{"compound": "alpha-SnO", "method": "SevenNet-l3i5 (machine-learned potential)", "remark": "doubtful: it includes the strain energy of another functional's geometry", "formation energy from the elements [eV/atom]": -1.28, "lab value": "formation enthalpy -68.4 kcal/mol, or -1.48 eV/atom (single crystal, 298 K)"}
{"compound": "Sr2HfZrO6", "space_group": "P4/m", "method": "DFT-PBEsol", "bulk modulus B0 [GPa]": 160}
{"compound": "LaPd5", "space_group": "P6/mmm, #191", "method": "DFT-r2SCAN", "density [g/cm3]": 10.06, "average nearest-neighbor distance ⟨dNN⟩ [Å]": 2.757, "unit-cell parameter a [Å]": 5.348, "lattice constant c [Å]": 4.474, "average distance from the Pd site to its first coordination shell [Å]": 2.703, "lab value": "a = 5.3, c = 4.431 Å (diffraction)"}
{"compound": "wurtzite ZnS", "space_group": "P63mc", "system": "-1% biaxial strain in the (0001) plane", "method": "Stillinger-Weber (force field)", "remark": "without LO-TO splitting", "ω_max(Γ) [cm^-1]": 479, "lab value": "unstrained ZnS (F-43m): highest zone-centre phonon 278 cm⁻¹ (at 16 K, by Raman scattering)"}
{"compound": "Mg3ZnO4", "space_group": "Cmmm, #65", "method": "DFT-PBEsol", "static dielectric constant": 12.7}
{"compound": "CrMoB4", "space_group": "P-6m2, #187", "system": "same cell size and shape as WMoB4", "method": "DFT-PBEsol", "electronic density of states near the Fermi level (within about 0.4 eV) [states/eV per atom]": 0.387}
{"compound": "tetragonal WSi2", "system": "-1.2% (001) biaxial strain", "method": "DFT-PBE", "V/N [Å^3/atom]": 13.4, "lab value": "unstrained WSi2 (I4/mmm): volume 13.48 Å³/atom (diffraction)"}
{"compound": "InScO3", "space_group": "C2/m", "system": "at 10 GPa", "method": "SevenNet-0 (machine-learned potential)", "V/N [Å^3/atom]": 12.2}